First-principles data

## silver aluminum sulfide (#156)
DFT-HSE06 results
calculated minimum direct band gap: 2.97 eV
lab value: AgAlS2 (I-42d): band gap 3.13 eV (single crystal, room-temperature gap)

## Cs4BiO3I (#156)
r2SCANh results
calculated minimum direct band gap: 4.17 eV
theoretical density: 4.83 g cm⁻³
energy above the convex hull of competing phases: 6 meV per atom

## La2Hf4O11 (#8)
DFT-HSE06 results
calculated minimum direct band gap: 5.77 eV

## Cu2Hg2Se2IBr (#4)
HSE06+D3 results
calculated minimum direct band gap: 1.81 eV
theoretical density: 7.30 g cm⁻³
energy above the convex hull of competing phases: 19 meV per atom

## NaLiGeS3 (#8)
r2SCAN+rVV10 results
calculated minimum direct band gap: 2.83 eV

## β-bismuth monoiodide
DFT-HSE06 results
calculated minimum direct band gap: 1.19 eV
lab value: band gap 0.09 eV (ARPES)

## Pb(PF6)F (#2)
DFT-HSE06 results
calculated minimum direct band gap: 7.21 eV

## Rb2PdCl5 (I4/mmm)
HSEsol results
calculated minimum direct band gap: 0.81 eV
theoretical density: 3.18 g cm⁻³
energy above the convex hull of competing phases: 19 meV per atom

## LaAuOS (P4/nmm)
r2SCANh results
calculated minimum direct band gap: 1.33 eV
calculated fundamental gap including spin–orbit effects: 1.20 eV
theoretical density: 8.56 g cm⁻³
energy above the convex hull of competing phases: 163 meV per atom

## double perovskite strontium aluminum tantalate (#225)
DFT-HSE06 results
calculated minimum direct band gap: 5.23 eV

## LiRuF6 (R-3)
DFT-r2SCAN results
calculated minimum direct band gap: 2.07 eV

## LiNbN2 (#166)
DFT-HSE06 results
calculated minimum direct band gap: 1.24 eV

## Hg3BeTe4 (#215)
DFT-HSE06 results
calculated minimum direct band gap: 0.88 eV
theoretical density: 7.37 g cm⁻³
energy above the convex hull of competing phases: 34 meV per atom

## CsCdH3 (#62)
DFT-r2SCAN results
calculated minimum direct band gap: 3.99 eV

## BaHgSe2 (#38)
DFT-HSE06 results
calculated minimum direct band gap: 2.07 eV
lab value: BaHgSe2 (Pmc21): band gap 1.56 eV (optical diffuse reflectance spectroscopy)

## Be5(SO4)3Cl4 (#81)
DFT-HSE06 results
calculated minimum direct band gap: 7.94 eV
theoretical density: 2.36 g cm⁻³
energy above the convex hull of competing phases: 58 meV per atom